Simulation summary

formula	space group	system	theory	remark	result	expt.
Tb2NiB10	No. 55	-	PBE	-	lattice constant a 5.547 Å; cell parameter along the b axis 11.10 Å; c-axis length 4.149 Å	-
Gd2TlP2	Cmc21	-	PBE+U	-	lattice constant a 3.969 Å; cell parameter along the b axis 18.66 Å; c-axis length 6.601 Å	-
Zn5S4Te	I-4m2	-	PBE	-	lattice constant a 3.967 Å; c-axis length 27.81 Å; density ρ 4.421 g/cc; average nearest-neighbor distance 2.403 Å	-
bismuth tellurium chloride (BiTeCl)	No. 186	-	r2SCAN+D3(BJ)	-	lattice constant a 4.262 Å; c-axis length 12.64 Å; density ρ 6.215 g/cc; average nearest-neighbor distance 2.987 Å	a = 4.245, c = 12.399 Å (hexagonal layered low-pressure phase, single crystal, single-crystal XRD)
TiOHCl	Pmm2	+0.8% biaxial strain in the (001) plane	PBEsol	-	lattice constant a 2.988 Å; cell parameter along the b axis 3.011 Å; c-axis length 5.403 Å; density ρ 3.427 g/cc; average nearest-neighbor distance 1.645 Å; shortest bond length from H to its first coordination sphere 0.995 Å	-
NiAg2Cu4	No. 107	-	PBEsol	-	lattice constant a 2.763 Å; c-axis length 23.25 Å; density ρ 9.894 g/cc; average nearest-neighbor distance 2.504 Å; shortest bond length from Ni to its first coordination sphere 2.422 Å; distance from Ni to its farthest first-shell neighbor 2.424 Å	-
rutile MnF2	P42/mnm	-	PBEsol	not the ground state	lattice constant a 4.866 Å; c-axis length 3.296 Å; density ρ 3.954 g/cc; average nearest-neighbor distance 2.100 Å	a = 4.873, c = 3.31 Å (rutile), density = 3.98 g/cm³ (single crystal)
GdCo8Zn3	No. 160	-	PBE+U	-	lattice constant a 4.805 Å; c-axis length 24.13 Å	-
CdHgZn2S4	No. 156	P3m1 order with 20% unlike pairs	r2SCAN	-	lattice constant a 3.967 Å; c-axis length 13.24 Å; density ρ 5.266 g/cc; average nearest-neighbor distance 2.408 Å	-
LiV2O4	No. 74	-	PBE+U	-	lattice constant a 5.862 Å; cell parameter along the b axis 5.976 Å; c-axis length 8.411 Å	-
lead(II) zirconate (PbZrO3)	No. 38	-0.75% uniaxial strain along [010]	PBEsol	-	lattice constant a 4.126 Å; cell parameter along the b axis 5.820 Å; c-axis length 6.015 Å; density ρ 7.966 g/cc; average nearest-neighbor distance 2.097 Å; shortest bond length from Pb to its first coordination sphere 2.360 Å	PbZrO3 (Amm2): a = 4.134, b = 5.89, c = 5.897 Å (diffraction, on the paper's own axes); unstrained PbZrO3 (Pbam): density = 8.3 g/cm³
Pd2GeSi	No. 4	+3% biaxial strain in the (100) plane	PBEsol	-	lattice constant a 4.794 Å; cell parameter along the b axis 4.847 Å; c-axis length 5.308 Å; density ρ 8.484 g/cc; average nearest-neighbor distance 2.484 Å; shortest bond length from Pd to its first coordination sphere 2.447 Å	-
Pb3SeTe2	No. 164	-	PBEsol	-	lattice constant a 4.476 Å; c-axis length 10.95 Å; density ρ 8.353 g/cc; average nearest-neighbor distance 3.141 Å	-
LiAgGeO3	Pmm2	-1% uniaxial strain along [001]	PBE	-	lattice constant a 3.087 Å; cell parameter along the b axis 10.71 Å; c-axis length 5.059 Å; density ρ 4.677 g/cc; average nearest-neighbor distance 1.870 Å; shortest bond length from Ag to its first coordination sphere 2.234 Å	-
ZrPtS4	-	2D form, +0.8% uniaxial strain along a shortest lattice vector	PBE	-	lattice constant a 3.661 Å; cell parameter along the b axis 5.945 Å; average nearest-neighbor distance 2.461 Å; height difference Δz between the highest and lowest atoms 2.971 Å; shortest bond length from Zr to its first coordination sphere 2.573 Å; distance from Zr to its farthest first-shell neighbor 2.577 Å	-
TiZrNTe2	-	2D form	PBEsol	-	lattice constant a 3.359 Å; average nearest-neighbor distance 2.468 Å; height difference Δz between the highest and lowest atoms 6.370 Å; shortest bond length from Te to its first coordination sphere 2.791 Å; distance from Te to its farthest first-shell neighbor 2.932 Å	-
chalcopyrite silver indium disulfide	No. 122	-3% biaxial strain in the (110) plane	r2SCAN	-	lattice constant a 5.909 Å; c-axis length 10.99 Å; density ρ 4.974 g/cc; average nearest-neighbor distance 2.480 Å; shortest bond length from Ag to its first coordination sphere 2.538 Å; distance from Ag to its farthest first-shell neighbor 2.544 Å	unstrained AgInS2 (chalcopyrite, I-42d): a = 5.828, c = 11.19 Å (298 K, low-temperature form), density = 4.97 g/cm³
β-trigermanium tetranitride	-	started as P63/m	PBE	-	lattice constant a 8.157 Å; c-axis length 3.124 Å; density ρ 5.054 g/cc; average nearest-neighbor distance 1.860 Å; minimum Ge–neighbor distance d_min 1.858 Å	a = 8.038, c = 3.074 Å (powder); Ge3N4 (phase not stated): density = 5.24 g/cm³ (298 K)
YBO3	Pnma	at 3 GPa	PBEsol	-	lattice constant a 5.426 Å; cell parameter along the b axis 4.928 Å; c-axis length 7.695 Å; density ρ 4.767 g/cc; average nearest-neighbor distance 1.542 Å; mean Y-site bond distance (CN = 9) 2.432 Å	-
SnS2	I-42d	-	PBEsol	doubtful	lattice constant a 5.710 Å	-
Ti2InN	P63/mmc	-	PBEsol	-	lattice constant a 3.053 Å; c-axis length 13.90 Å; density ρ 6.647 g/cc; average nearest-neighbor distance 2.299 Å	a = 3.07, c = 13.97 Å (hexagonal), density = 6.54 g/cm³ (hexagonal, X-ray density)
silver indium ditelluride (AgInTe2)	No. 160	+1.6% biaxial strain in the (11-20) plane	PBE	-	lattice constant a 4.707 Å; c-axis length 22.83 Å; density ρ 5.525 g/cc; average nearest-neighbor distance 2.815 Å; shortest bond length from In to its first coordination sphere 2.780 Å; distance from In to its farthest first-shell neighbor 2.989 Å	unstrained AgInTe2 (chalcopyrite, I-42d): density = 6.12 g/cm³ (X-ray)
Ge2C3	No. 166	-	rVV10	-	lattice constant a 2.908 Å; c-axis length 47.56 Å; density ρ 5.187 g/cc; average nearest-neighbor distance 1.791 Å; shortest bond length from Ge to its first coordination sphere 1.930 Å; distance from Ge to its farthest first-shell neighbor 2.555 Å	-
NaLiMnO3	Fdd2	-	PBE+U	-	lattice constant a 8.849 Å; cell parameter along the b axis 17.97 Å; c-axis length 5.942 Å	-